Simulation summary

Calculations on BaMn3O9Sr2 [P63/mmc, No. 194] with r²SCAN yield a max. atomic spin moment ms of 2.760 μB.
With PBEsol, we obtain for cubic CaO3V [Pm-3m, No. 221] (under 2.5 GPa) a theoretical Eg of 0.0 eV.
With HSE06@PBE, we obtain for a sheet of Ge2SSe (remark: doubtful: the step to a band edge, which was taken from another method's bands, may not hold here) an E_vac − E_VBM of 4.4 eV.
With PBE, we obtain for C4HfNb2V [R3m, No. 160] ((0001) biaxial strain, ε = +1%) a strain along the (0001) plane normal of -0.663 %.
Calculations on CoSbZr [F-43m, No. 216] (cell parameters taken from ZrCoBi) with PBEsol yield a theoretical Eg of 1.0 eV.
Calculations on AlCCrHf [P63mc, No. 186] with LDA yield a total magnetic moment per atom of 0.0 μB per atom.
Calculations on Fe2TiO5 (ferric titanate) [Cmcm, No. 63] ((100) biaxial strain, ε∥ = +3%, ε⊥ = 0) with PBEsol yield a max. atomic spin moment ms of 3.869 μB, an E_strain of 20.18 meV per atom and an average in-plane stress (tensile positive) of 9.278 GPa.
With LDA, we obtain for CdSb2Sn [R3m, No. 160] a density of states N(E) averaged over approximately EF ± 0.2 eV of 0.212 states/eV per atom and a ⟨vF⟩ of 4.812 10⁵ m/s.
With MACE-MPA-0 (machine-learned potential), we obtain for CrHf2N4Ti [P2/m, No. 10] ((100) biaxial strain, ε = +1.5%) an E_strain of 5.734 meV per atom and an average in-plane stress (tensile positive) of 5.838 GPa.
With LDA, we obtain for Cr2SiO4 (chromium(II) orthosilicate) [Fddd, No. 70] (-3% [001] uniaxial strain) a max. atomic spin moment ms of 3.320 μB.
Calculations on Ni2O7SrTa2 [I4/mmm, No. 139] with r²SCAN yield a max. atomic spin moment ms of 1.020 μB.
As measured, GeO8Zr3 (I-42m) has a volume of 10.91 Å³/atom (diffraction). With rigid-ion Morse (force field), we obtain for GeO8Zr3 [I-42m, No. 121] a V/N of 11 A^3/atom.